{"compound": "AsP", "system": "neutral V_As defect in a sheet, 32-atom simulation cell", "method": "DFT (PBEsol)", "remark": "doubtful: a missing or small moment may come from starting with too little spin, or none", "calculated widest band gap in the vicinity of the Fermi level [eV]": 0.759, "calculated E_gap (HOMO-LUMO) [eV]": 0.000}
{"compound": "AlGaInP3", "space_group": "#9", "system": "neutral P_Al defect, 36-atom simulation cell", "method": "r²SCAN+D4", "calculated widest band gap in the vicinity of the Fermi level [eV]": 0.865, "calculated E_gap (HOMO-LUMO) [eV]": 0.439}
{"compound": "CaSc2MoO6", "space_group": "R3", "system": "neutral Ca-on-Sc antisite (site 1 of 2), 40-atom cell", "method": "HSE06 hybrid DFT", "calculated widest band gap in the vicinity of the Fermi level [eV]": 2.231, "calculated E_gap (HOMO-LUMO) [eV]": 1.432, "total spin magnetic moment of the cell [Bohr magnetons]": 7, "highest spin magnetic moment among all atomic sites [Bohr magnetons]": 1.219}
{"compound": "calcium monoaluminate (CaAl2O4)", "space_group": "#11", "method": "DD-PBE0", "calculated widest band gap in the vicinity of the Fermi level [eV]": 8.413, "calculated E_gap (HOMO-LUMO) [eV]": 8.413}
{"compound": "pyrite-type platinum diphosphide", "system": "neutral V_P defect, 24-atom simulation cell", "method": "HSE06 hybrid DFT", "calculated widest band gap in the vicinity of the Fermi level [eV]": 0.247, "calculated E_gap (HOMO-LUMO) [eV]": 0.247, "total spin magnetic moment of the cell [Bohr magnetons]": 1, "highest spin magnetic moment among all atomic sites [Bohr magnetons]": 0.309}
{"compound": "Sc3NO3", "space_group": "P21/m", "system": "H substituting for O (site 3 of 3), 1 in 12", "method": "HSE06 hybrid DFT", "calculated widest band gap in the vicinity of the Fermi level [eV]": 2.342, "calculated E_gap (HOMO-LUMO) [eV]": 0.000}
{"compound": "Ca6GeO8", "space_group": "#225", "system": "neutral Li_i defect, 30-atom simulation cell", "method": "HISS", "calculated widest band gap in the vicinity of the Fermi level [eV]": 2.705, "calculated E_gap (HOMO-LUMO) [eV]": 1.334, "total spin magnetic moment of the cell [Bohr magnetons]": 1, "highest spin magnetic moment among all atomic sites [Bohr magnetons]": 0.198}
{"compound": "BeCu2SnSe4", "space_group": "I-4", "system": "Pb substituting for Sn, 1 in 4", "method": "SG4", "calculated widest band gap in the vicinity of the Fermi level [eV]": 0.234, "calculated E_gap (HOMO-LUMO) [eV]": 0.000}
{"compound": "Hg2GeTe4", "space_group": "I-4", "system": "Cd substituting for Hg (site 1 of 2), 1 in 10", "expt.": "undoped Hg2GeTe4 (I-4): band gap = 0.4 eV (polycrystal, Goldsmid-Sharp estimate from the measured Seebeck maximum)", "method": "DD-RSH-CAM", "calculated widest band gap in the vicinity of the Fermi level [eV]": 0.901, "calculated E_gap (HOMO-LUMO) [eV]": 0.901}
{"compound": "Al2MnWO8", "space_group": "Cmmm", "system": "Mg substituting for Al, 1 in 4", "method": "DFT (PBEsol)", "calculated widest band gap in the vicinity of the Fermi level [eV]": 0.289, "calculated E_gap (HOMO-LUMO) [eV]": 0.000}
{"compound": "BaMnCO3F2", "space_group": "P63/m", "method": "HSE06 hybrid DFT", "calculated widest band gap in the vicinity of the Fermi level [eV]": 5.471, "calculated E_gap (HOMO-LUMO) [eV]": 5.471, "highest spin magnetic moment among all atomic sites [Bohr magnetons]": 4.352}
{"compound": "Al2As6GaIn3", "space_group": "#8", "system": "neutral V_Al defect (site 1 of 2), 36-atom simulation cell", "method": "OFR2", "remark": "doubtful: the moment doesn't fit the electron count, so bands are partly filled on this k-mesh", "calculated widest band gap in the vicinity of the Fermi level [eV]": 0.506, "calculated E_gap (HOMO-LUMO) [eV]": 0.000}